First-principles data

| Formula | Symmetry | Theory | Calculated direct band gap [eV] | measured |
|---|---|---|---|---|
| orthorhombic germanium monosulfide | Pnma, No. 62 | r2SCAN+D4 | 1.29 | smallest direct gap 1.6 eV (single crystal, room-temperature absorption) |